Calculated properties

crystal  space group  case  method  remark  result  measured
C₁₀H₁₀F₆IN₂P  C2/m, #12  -1% (100) biaxial strain  CAM-B3LYP  -  calculated band gap 7.8 eV  -
VSe5  Cmcm  no spin  r2SCAN+D3(BJ)  -  calculated band gap 0.0 eV  -
CaRb₂Se₂O₈  R3̄m, #166  constrained to the Rb₂PbSe₂O₈ lattice  DFT-HSE06  -  mean distance to the nearest neighbour 1.868 Å; mean distance from the Ca site to its 6 nearest neighbours 2.561 Å  -
Cu₄Pt₅Mo  P4/mmm, #123  -  DFT-r2SCAN  -  bulk modulus 224 GPa  -
Sn₃Gd  P4/mmm, #123  -1% uniaxial strain parallel to [110]  DFT-PBEsol  -  net magnetic moment 0.0 μB per atom  -
Al₇NiRh₂Ru₄  C2/m, #12  -  HISS  -  calculated band gap 0.0 eV  -
AuC₆F₅  Cmcm, #63  -  rev-vdW-DF2  -  mean electron effective mass 0.94 electron masses  -
Sr₂CN₂H₂  P3̄m1, #164  -  DFT-HSE06  -  volume 17 Å³ per atom  -
sellaite (magnesium difluoride)  -  -3% (001) biaxial strain  HSE06@PBE  -  calculated band gap 9.6 eV  unstrained MgF2 (P42/mnm): band gap = 12.0 eV
C₆H₆N₄O₂  P1̄, #2  +3% (001) biaxial strain  rVV10  -  calculated band gap 2.4 eV  -
Ni₂PtRu₆  P3̄m1, #164  -  DFT-PBEsol  -  formation energy 0.1 eV per atom  -
Y₂GeC  P6₃/mmc, #194  -  DFT-PBEsol  -  lowest optical phonon at the zone centre (negative if imaginary) 55.60 cm⁻¹  -
Nb2MoAl  Pm-3m  -  DFT-r2SCAN  -  formation energy -0.2 eV per atom  -
Ni₂PbCl₆  P3̄1m, #162  -  DFT-PBEsol  -  net magnetic moment 0.4 μB per atom  -
CuAg₉  Pmmm, #47  -  DFT-HSE06  -  volume 17 Å³ per atom  -
Fe₂RuTa  P4/mmm, #123  -  DFT (LDA)  doubtful  volume 12 Å³ per atom  -
SrAl2O4  P21/m  -  DFT-HSE06  -  calculated band gap 6.4 eV  SrAl2O4 (P21): optical gap = 6.5 eV (onset of fundamental absorption in VUV spectra)
Sn₄AgAuPtCo  Cm, #8  -  DFT-r2SCAN  -  volume 21 Å³ per atom  -
CdClI  P2₁/m, #11  uniaxial [001] strain of +3.6%, laterally clamped  rev-vdW-DF2  -  calculated smallest direct gap 2.088 eV  -
SbAs₃Se₂Te₄  Pm, #6  -  Hartree-Fock  -  onset of strong absorption (10 per μm) 4.904 eV; reflectance at 589 nm 33.22 %; refractive index at 589 nm 3.721; refractive index at 193 nm 5.631; extinction coefficient at 193 nm 5.325  -
Fe3Al2Si  P-3m1  -  DFT (LDA)  doubtful: it includes the strain energy of another functional's geometry  formation energy -0.5 eV per atom  -
Hg₃Ta  P6̄m2, #187  -  DFT-r2SCAN  without LO-TO splitting  highest zone-center phonon frequency 152 cm⁻¹  -
Cu₂YMg  P6₃/mmc, #194  -  DFT-HSE06  -  density of states within about 0.2 eV of the Fermi level 0.566 states/eV per atom  -
hexagonal dilithium peroxide  P6₃/mmc, #194  -  AM05  -  hole mass (harmonic mean over directions) 3.073 m_e  -